{"formula": "beta-dimolybdenum nitride", "xc": "rev-vdW-DF2", "remark": "has imaginary modes", "mean atomic volume [Å^3/atom]": 12, "lab value": "volume 11.76 Å³/atom (diffraction)"}
{"formula": "ruthenium", "sg": "P6₃/mmc", "case": "brittle cleavage parallel to the (101̄1) crystallographic plane, cut between atomic planes 1.71 Å apart", "xc": "r²SCAN", "traction at a rigid opening displacement of 0.15 Å [GPa]": 26.2, "traction at a rigid opening displacement of 0.3 Å [GPa]": 40.0, "traction at a rigid opening displacement of 0.45 Å [GPa]": 45.3, "traction at a rigid opening displacement of 0.52 Å [GPa]": 45.8, "traction at a rigid opening displacement of 0.6 Å [GPa]": 45.4, "traction at a rigid opening displacement of 0.8 Å [GPa]": 41.6}